Task: estimate the MACE-MPA-0 (machine-learned potential) result for WMo (Cmme) ((010) biaxial strain, ε = +2%).
Answer: cell volume per atom 16.2 Å³/atom

Task: estimate the CHGNet 0.3.0 (machine-learned potential) result for tribarium tungstate (Ba3WO6) (R-3) ((0001) biaxial strain, ε = -0.8%).
Answer: cell volume per atom 19.2 Å³/atom

Task: estimate the LDA result for hafnium trichloride (HfCl3) (P-31m).
Answer: cell volume per atom 21.8 Å³/atom

Q: What does SevenNet-0+D3(BJ) (machine-learned potential) give for HfZr2TiO8 (C222) (C222 chemical order, 50% hetero-pairs)?
A: The cell volume per atom is 13.7 Å³/atom.

Q: What does vdW-DF give for Pb4Sn3Se7 (R-3m)?
A: The cell volume per atom is 31.4 Å³/atom.

Q: What does PBE give for YScSi2O7 (C2)?
A: The cell volume per atom is 12.4 Å³/atom.

Task: estimate the MACE-MPA-0 (machine-learned potential) result for TaNbN2 (Amm2) (+1% [100] uniaxial strain).
Answer: cell volume per atom 10.9 Å³/atom

Task: estimate the rev-vdW-DF2 result for SnPbO2 (Cm).
Answer: cell volume per atom 18.6 Å³/atom

Q: What does PBE+D3(BJ) give for VWS2Se2 (P-6m2) (at a pressure of 2 GPa)?
A: The cell volume per atom is 17.6 Å³/atom.

Task: estimate the LDA result for Hg2Zn2S3Se (P3m1).
Answer: cell volume per atom 22.3 Å³/atom

Q: What does r2SCAN give for LiBiHfTiO6 (F-43m) (at a pressure of 9 GPa)?
A: The cell volume per atom is 11.9 Å³/atom.

Task: estimate the PBE+U result for LaBi3Fe4O12 (Pm).
Answer: cell volume per atom 12.4 Å³/atom

Q: What does PBEsol give for Th3Au4 (R-3)?
A: The cell volume per atom is 23.8 Å³/atom.

Task: estimate the PBE result for cubic perovskite cesium calcium chloride.
Answer: cell volume per atom 32.7 Å³/atom

Q: What does MACE-MPA-0 (machine-learned potential) give for RuNi3Ge2Si2 (Pm) (-3% biaxial strain in the (001) plane)?
A: The cell volume per atom is 13.0 Å³/atom.

Q: What does PBE give for IrNiSi2 (Pmc2_1)?
A: The cell volume per atom is 13.4 Å³/atom.

Task: estimate the PBE result for α-cobalt (initially HCP).
Answer: cell volume per atom 10.8 Å³/atom
Measurements on it find a volume of 11.07 Å³/atom (diffraction).

Task: estimate the PET-OMAD-S (machine-learned potential) result for InGaO3 (Cm).
Answer: cell volume per atom 12.0 Å³/atom
In experiments on InGaO3 (P63/mmc), the volume is 11.42 Å³/atom (diffraction).

Task: estimate the r2SCAN result for PbTiO3 (R3m) (+2% uniaxial strain along [0001]).
Answer: cell volume per atom 12.6 Å³/atom
In experiments on unstrained PbTiO3 (P4mm), the volume is 12.67 Å³/atom (158 K, diffraction).

Task: estimate the LDA result for TaWCrP3 (P3m1).
Answer: cell volume per atom 13.7 Å³/atom

Task: estimate the PBE result for YRe2 (P63/mmc).
Answer: cell volume per atom 18.7 Å³/atom

Q: What does PBE+D3(BJ) give for HfSSe (P3m1)?
A: The cell volume per atom is 22.9 Å³/atom.

Task: estimate the PET-MAD-S 1.6 (machine-learned potential) result for WMo2 (Fmmm).
Answer: cell volume per atom 15.9 Å³/atom

Task: estimate the LDA result for MgCdNF (P3m1) (at 1.5 GPa).
Answer: cell volume per atom 14.7 Å³/atom

Task: estimate the PET-OMat-S (machine-learned potential) result for W2MoSi6 (C222).
Answer: cell volume per atom 13.6 Å³/atom

Task: estimate the PBEsol result for Na3V6N11 (P4bm).
Answer: cell volume per atom 13.8 Å³/atom

Q: What does PBEsol give for B2 ZrRu (Pm-3m) (at 10 GPa)?
A: The cell volume per atom is 16.1 Å³/atom.
In the lab, ZrRu (Pm-3m) at ambient pressure shows a volume of 17.21 Å³/atom (diffraction).

Task: estimate the SevenNet-l3i5 (machine-learned potential) result for Zr2CN (P4/mmm).
Answer: cell volume per atom 12.8 Å³/atom

Q: What does r2SCAN give for SnMoTe4 (P2/m)?
A: The cell volume per atom is 30.0 Å³/atom.

Task: estimate the PET-OMat-S (machine-learned potential) result for AuGaSeTe (I2_12_12_1).
Answer: cell volume per atom 28.4 Å³/atom

Q: What does PBE give for rock-salt sodium fluoride?
A: The cell volume per atom is 13.1 Å³/atom.
In experiments on NaF (Fm-3m), the volume is 12.49 Å³/atom (341 K, diffraction).

Task: estimate the PBEsol result for CuAuGe2 (Pmn21).
Answer: cell volume per atom 17.3 Å³/atom